When SnPdNiHf [No. 216] is calculated with PBEsol, the volume is 16.2 Å³ per atom. We ran N12 on a Se<sub>Fe</sub> center in rhombohedral bismuth ferrite (1 in 8) (remark: doubtful: the moment doesn't fit the electron count, so bands are partly filled on this k-mesh) and found that its net spin moment of the cell is 4.585 μB and its largest spin moment on one atom is 3.562 μB. When the (010) surface of Mo<sub>2</sub>WTa [No. 71] (6.7 Å film) is calculated with LDA, the calculated band gap is 0.00 eV. When Li substituting for Ga (next to 8 Ga and 1 Ge) in Ga8Ge [C2/m] (1 in 24) is calculated with HSE06, the density of states within about 0.4 eV of the Fermi level is 0.341 states/eV per atom. We ran HISS+SOC on ordered Mg<sub>0.5</sub>Cd<sub>0.5</sub>Se [No. 8] and found that its calculated smallest direct gap is 2.706 eV. We ran mTASK on FeNaK<sub>2</sub>O<sub>3</sub> [No. 67] and found that its largest spin moment on one atom is 4.020 μB. When a film, in (010) orientation, of BiPd<sub>4</sub>Pt (about 8 Å thick (on the ordered crystal's own axes), with Au for the outermost Pd) is calculated with PBEsol, the mean distance to the nearest neighbour is 2.789 Å, the height between the outermost atoms is 7.366 Å and the distance from a replaced site to the nearest atom of the rest of the film is 2.810 Å. When a neutral O interstitial in Sn2GeSiO8 [Imm2] (36-atom cell) is calculated with HSE06, the calculated widest gap near the Fermi level is 4.054 eV and the calculated gap between filled and empty levels is 4.054 eV. We ran r2SCAN on the (001) surface of TiCu4 [Pnma] (12.8 Å film) and found that its work function is 4.81 eV. When SnZr<sub>2</sub>HfO<sub>8</sub> [No. 111] is calculated with Hartree-Fock, the energy of mixing from Zr3SnO8 and Hf3SnO8 in the P-43m structure is -0.926 meV/atom. We ran r2SCAN on a neutral S vacancy (next to 1 Ga, 1 Mg and 2 Y) in MgYGaS4 [Imma] (28-atom cell, from the pure elements) and found that its defect formation energy is 3.34 eV. We ran r2SCAN on the (11-20) surface of AuTi<sub>4</sub>AsN<sub>2</sub> [No. 187] (6.1 Å film) and found that its work function is 3.61 eV. We ran PBEsol on a Mn<sub>Ag</sub> center (6-fold site) in Ag<sub>4</sub>TeO<sub>4</sub>S [No. 198] (1 in 16) (remark: doubtful: the moment doesn't fit the electron count, so bands are partly filled on this k-mesh) and found that its net spin moment of the cell is 4.25 μB and its largest spin moment on one atom is 3.783 μB. When a neutral Ir<sub>Ta</sub> center in IrNb<sub>2</sub>Ta [No. 131] (32-atom cell) is calculated with r2SCAN, the density of states within about 0.4 eV of the Fermi level is 0.683 states/eV per atom. We ran LDA on Ga substituting for Si in Co3Al3Si [R-3m] (1 in 4) (remark: doubtful: it includes the strain energy of another functional's geometry) and found that its substitution energy is 0.38 eV. We ran r2SCAN+SOC on a neutral Va<sub>Ag</sub> center (site 1 of 3) in Ag<sub>2</sub>AuMg<sub>3</sub> [No. 164] (36-atom cell) (remark: doubtful) and found that its density of states within about 0.4 eV of the Fermi level is 0.267 states/eV per atom. We ran r2SCAN on a neutral Va<sub>Zr</sub> center in Pt<sub>3</sub>Zr<sub>2</sub>Se<sub>10</sub> [No. 164] (45-atom cell, from the pure elements) (remark: doubtful: it includes the strain energy of another functional's geometry) and found that its defect formation energy is 7.51 eV. We ran HSEsol on Cu<sub>5</sub>Ni<sub>6</sub>Ta [No. 10] and found that its density of states within about 0.4 eV of the Fermi level is 0.314 states/eV per atom. When the (001) surface of VTiGe [No. 62] (16.0 Å film) is calculated with LDA, the density of states within about 0.2 eV of the Fermi level is 0.878 states/eV per atom. We ran MACE-MPA-0 (machine-learned potential) on Sn<sub>3</sub>Ba [No. 139] and found that its volume is 32.5 Å³ per atom. When Sn3Ba (P63/mmc) is measured, the volume is 30.93 Å³/atom (120 K, diffraction). When Zr substituting for Hf in HfVCo4 [F-43m] (1 in 4) is calculated with r2SCAN (remark: doubtful), the net spin moment of the cell is 28.56 μB. When Mo2S3Te [Pmm2] is calculated with SCAN0, the calculated widest gap near the Fermi level is 1.579 eV and the calculated gap between filled and empty levels is 1.579 eV. We ran BLYP on BiSnAg [No. 107] (remark: doubtful) and found that its mean Fermi velocity is 7.885 10⁵ m/s. We ran r2SCAN on the (11-20) surface of SnIn<sub>6</sub> [No. 148] (14.0 Å film) (remark: doubtful) and found that its density of states within about 0.2 eV of the Fermi level is 0.360 states/eV per atom. When WSiGe [P3212] is calculated with optB88-vdW, the energy of formation is 0.09 eV per atom. When Mn substituting for Cu in Y3CuGeSe7 [P63] (1 in 4) is calculated with r2SCAN+rVV10 (remark: doubtful: the moment doesn't fit the electron count, so bands are partly filled on this k-mesh), the net spin moment of the cell is 4.5 μB and the largest spin moment on one atom is 4.316 μB. We ran HSE06 on the (110) surface of Sr5CaZn4 [P4/mmm] (5.4 Å film) and found that its work function is 2.63 eV. When the (111) surface of Mg6Bi2N [Fm-3m] (10.4 Å film) is calculated with PBEsol, the calculated band gap is 0.00 eV. When ReMn<sub>3</sub>Sr<sub>4</sub>Si<sub>4</sub> [No. 121] is calculated with r2SCAN+rVV10, the volume is 24.9 Å³ per atom. We ran PET-MAD-S 1.6 (machine-learned potential) on an In<sub>Mg</sub> center (site 2 of 3) in Cd<sub>3</sub>Mg<sub>3</sub>Se<sub>2</sub>Te<sub>4</sub> [No. 156] (1 in 9) and found that its substitution energy is 1.81 eV. When TiScLa<sub>2</sub>O<sub>6</sub> [No. 14] is calculated with r2SCAN, the energy of formation is -3.68 eV per atom. We ran HSE06 on the (110) surface of Co2P2O7 [C2/m] (15.0 Å film) and found that its ionization potential is 7.73 eV.